| formula | symmetry | case | theory | remark | result | expt. |
|---|---|---|---|---|---|---|
| epsilon-Ti2N | P42/mnm | neutral H interstitial, 24-atom cell, Ti-rich | r2SCAN | - | formation energy -0.5 eV | - |
| CoAl3 | R-3m | - | PET-OMat-S (machine-learned potential) | - | shear modulus (Hill average) 51.10 GPa; Young's modulus (Hill average) 131.6 GPa; elastic constant C11 167.4 GPa; elastic constant C12 76.18 GPa; elastic constant C13 60.98 GPa; elastic constant C33 198.9 GPa | - |
| α-sodium cobalt oxide | - | - | PBEsol | - | volume 9 Å³/atom | - |
| In2 Sb2 Se3 Te3 | - | 2D sheet | LAK | doubtful | electron affinity 4.7 eV | - |
| Cl1 Li1 O6 Pd1 | No. 149 | neutral Pd interstitial, supercell size: 27 atoms | PBE | - | largest shift of a host atom 0.520 Å | - |
| rutile VO2 | P42/mnm | (100) surface, 4.5 Å film | PBE | doubtful: it includes the strain energy of another functional's geometry | surface energy 0.7 J/m2 | - |
| Al1 As1 Ga1 N1 | No. 17 | - | r2SCAN | - | elastic Debye temperature 467.3 K | - |
| ordered Mg₀.₅Zn₀.₅O (112̄0) | No. 160 | d_slab = 4.8 Å | BLYP | - | ionization energy 5.3 eV | - |
| Li1 Na1 Nb2 O6 | No. 146 | neutral Na-on-Li antisite, vs. pure elements, 40 atoms/cell | PBE | - | formation energy 0.4 eV | - |
| silicon carbide (SiC) | No. 8 | - | HSE06 | - | calculated widest gap near the Fermi level 1.438 eV; calculated gap between filled and empty levels 1.438 eV | SiC (6H, P63mc): band gap 2.9 eV (298 K) |
| Th2S3-type titanium(III) oxide | No. 62 | - | PBE | - | volume 9 Å³/atom | Ti2O3 (R-3c): volume 10.44 Å³/atom (diffraction) |
| ordered Ta₀.₅Nb₀.₅N | No. 44 | - | PET-MAD-S 1.6 (machine-learned potential) | without LO-TO splitting | highest zone-center phonon frequency 570 cm-1 | - |
| ScAlN2 | P4/mmm | (110) surface, 6.4 Å film | r2SCAN | - | mean distance to the nearest neighbour 2.063 Å; distance between the film's outermost nuclei 4.405 Å; shortest distance between two atoms 1.948 Å | - |
| As2 Ga3 Sb1 (112̄0) | No. 156 | d_slab = 4.1 Å | RPBE | - | calculated band gap 1.4 eV | - |
| α-lithium aluminate (112̄0) | No. 166 | d_slab = 7.0 Å | rSCAN | - | calculated band gap 3.9 eV | - |
| Mo1 N3 Ta1 W1 | No. 146 | Bi atom occupying a Mo lattice site, site fraction 1/4 | PBEsol | - | lattice constant a 5.056 Å; lattice constant c 8.715 Å; mean distance from the doped site to its 6 nearest neighbours 2.409 Å; change in volume per atom 4.854 % | - |
| ordered Ga₀.₆₂₅Al₀.₃₇₅Se | No. 156 | Ge atom occupying an Al lattice site (site 3 of 3), site fraction 1/9 | LDA | doubtful | net spin moment of the cell 0.138 μB; largest spin moment on one atom 0.026 μB | - |
| ordered Ta₀.₅Nb₀.₅C (110) | No. 123 | d_slab = 6.7 Å | PBEsol | - | mean distance to the nearest neighbour 2.151 Å; distance between the film's outermost nuclei 4.614 Å; shortest distance between two atoms 2.070 Å | - |
| C2/c ferrous metasilicate clinopyroxene (001) | - | d_slab = 9.9 Å | PBE0 | - | electron affinity 4.2 eV | - |
| Ga1 Ni1 Ru1 Ti1 (110) | No. 99 | d_slab = 6.5 Å | PBEsol | - | mean distance to the nearest neighbour 2.492 Å; distance between the film's outermost nuclei 4.715 Å; shortest distance between two atoms 2.387 Å | - |
| Li3 Mg2 (100) | No. 12 | d_slab = 21.6 Å | PBE+D3(BJ) | - | density of states within about 0.2 eV of the Fermi level 0.497 states/eV per atom | - |
| HfTiSi2 | Pmn21 | (100) surface, 7.4 Å film | PBEsol | - | surface energy 2.1 J/m2 | - |
| S1 Se1 W1 | No. 160 | 2D sheet, thickness of 2 layers | LDA | - | calculated smallest direct gap 1.355 eV | S1 Se1 W1 (alloy, P63/mmc): optical gap 1.77 eV (1 layer, micro-photoluminescence peak) |
| C1 N1 Nb1 Ta1 | No. 25 | B atom occupying a C lattice site (next to 2 Nb and 4 Ta), site fraction 1/8 | r2SCAN | - | lattice constant a 2.865 Å; lattice constant b 3.011 Å; lattice constant c 10.40 Å; mean distance from the doped site to its 6 nearest neighbours 2.267 Å; change in volume per atom 0.726 % | - |
| Nb1 O5 V1 | No. 8 | Sn atom occupying a Nb lattice site, site fraction 1/4 | LDA | doubtful | calculated widest gap near the Fermi level 1.529 eV | - |
| Al2 C2 Nb3 Ti1 | No. 156 | B atom occupying a C lattice site (next to 3 Nb and 3 Ti), site fraction 1/8 | PBEsol | - | density of states within about 0.4 eV of the Fermi level 0.362 states/eV per atom | - |
| hafnium diboride (HfB₂) | No. 164 | Y atom occupying a Hf lattice site, site fraction 1/18 | r2SCAN | - | density of states within about 0.4 eV of the Fermi level 0.068 states/eV per atom | - |
| In1 N3 Sc2 | No. 164 | neutral N-site vacancy (next to 6 Sc), +3% equibiaxial strain in (0001) ∥ cubic {111}, supercell size: 24 atoms, pure elemental reservoirs | LDA | - | formation energy 4.5 eV | - |
| thenardite (Na2SO4) | Fddd | - | PBEsol | - | volume 13 Å³/atom | volume 12.67 Å³/atom (diffraction) |
| ordered Cd₀.₅Zn₀.₅Te (112̄0) | No. 156 | d_slab = 6.8 Å | HSE06@PBE | - | calculated band gap 2.6 eV | - |
| cubic calcium fluoride | - | neutral F-site vacancy, supercell size: 24 atoms | PW91 | - | calculated widest gap near the Fermi level 5.512 eV; calculated gap between filled and empty levels 0.742 eV | undoped CaF2 (Fm-3m): band gap 12.0 eV (298 K) |
| RuGe | Pm-3m | - | PBE | - | volume 14 Å³/atom | - |